Tl₇InTe₄ (P3m1)
functional: mBEEF
theoretical band gap: 0.29 eV

LaNiRuAl₂ (P4/nmm)
functional: DFT (PBEsol)
theoretical band gap: 0.00 eV

V₂MoSe₆ (C2/m), ultrathin sheet, N = 2 layers
functional: DFT-LDA
theoretical band gap: 0.00 eV

Zr₂WVC₄, (11-20) thin film, ≈8 Å thick, Zr → Ta substitution at the outermost Zr sites
functional: HSE12s
theoretical band gap: 0.00 eV

(100)-oriented Si₂CSn surface (Fmm2), t_film = 16.5 Å
functional: DFT-LDA
theoretical band gap: 0.62 eV

Sc₈Si₄TeSe₃ (R-3m)
functional: vdW-DF3-opt1
theoretical band gap: 0.00 eV

(001)-oriented YRh₄Ge₂ surface (P4₂/mnm), t_film = 3.8 Å
functional: HSE06 hybrid DFT
theoretical band gap: 0.00 eV

NaLiB₂C₂ (Pmm2)
functional: DFT (PBEsol)
theoretical band gap: 0.00 eV

NiGaO₃ (R-3)
functional: HSE03
remark: doubtful
theoretical band gap: 0.68 eV

(100)-oriented In₅GaAs₂Sb₄ surface (C2), t_film = 20.1 Å
functional: HISS
theoretical band gap: 0.78 eV

(010)-oriented LaYNiCu surface (Amm2), t_film = 3.8 Å
functional: DFT-LDA
theoretical band gap: 0.00 eV

Ir5Rh (Amm2), (110) surface, 6.9 Å film
functional: DFT (PBEsol)
theoretical band gap: 0.00 eV

(001)-oriented rubidium surface (I4/mmm), t_film = 10.7 Å
functional: HISS
theoretical band gap: 0.00 eV
lab value: bulk Rb (Im-3m): band gap 0 eV (a metal, no gap)

(10-11)-oriented V₂Pd₂C surface (R-3m), t_film = 9.8 Å
functional: r2SCAN meta-GGA
theoretical band gap: 0.00 eV

(0001)-oriented Nb₃Se₄ surface (P6₃/m), t_film = 5.1 Å
functional: MS0
theoretical band gap: 0.00 eV
lab value: bulk Nb3Se4 (P63/m): band gap 0 eV (a metal, no gap)

Mn₃BeSe₄ (P-43m)
functional: PBEsol+DMFT
remark: not the ground state
theoretical band gap: 2.74 eV

PtSSe (C2/m), ultrathin sheet, layer number N = 1
functional: DFT-LDA
theoretical band gap: 1.44 eV

YScTa₂N₄O₂ (Cm)
functional: HSE06 hybrid DFT
theoretical band gap: 1.73 eV

TaPd₉InGa (I4/mmm)
functional: r2SCAN meta-GGA
theoretical band gap: 0.00 eV

copper gallium telluride (P3m1)
functional: HSE06 hybrid DFT
theoretical band gap: 0.00 eV
lab value: CuGaTe2 (chalcopyrite, I-42d): band gap 1.24 eV (direct)

(010)-oriented TaTe₂Br₂ surface (C2/m), t_film = 12.5 Å
functional: HISS
theoretical band gap: 0.00 eV

(100)-oriented MgAuZn₂ surface (I4/mmm), t_film = 4.0 Å
functional: HISS+SOC
theoretical band gap: 0.00 eV

(100)-oriented ordered HgSe₀.₂Te₀.₈ surface (I-4), t_film = 20.3 Å
functional: HSE06 hybrid DFT
theoretical band gap: 0.93 eV

Cd3ZnS4 (R3m)
functional: DFT (PBEsol)
theoretical band gap: 1.10 eV

Co₃AlSi₅ (C2/c)
functional: r2SCAN meta-GGA
theoretical band gap: 0.00 eV

(101)-oriented LaPd₄In₂ surface (I4/mmm), t_film = 13.1 Å
functional: optB86b-vdW
theoretical band gap: 0.00 eV

(11-20)-oriented LaNiSb surface (P6₃/mmc), t_film = 8.7 Å
functional: DFT (PBEsol)
theoretical band gap: 0.20 eV

(100)-oriented ε1-copper germanide surface, t_film = 6.2 Å
functional: DFT (PBEsol)
theoretical band gap: 0.00 eV

Ru2CoAl3 (P4/nmm), (100) surface, 10.4 Å film
functional: r2SCAN meta-GGA
theoretical band gap: 0.00 eV

La₆NSe₃S₂ (C2/m)
functional: DFT (PBEsol)
theoretical band gap: 0.00 eV

Ge₂Sb₄STe₇ (Pm), ultrathin sheet, N = 2 layers
functional: DFT (PBEsol)
theoretical band gap: 0.00 eV

CaYIr (F-43m)
functional: HSE06 hybrid DFT
theoretical band gap: 0.00 eV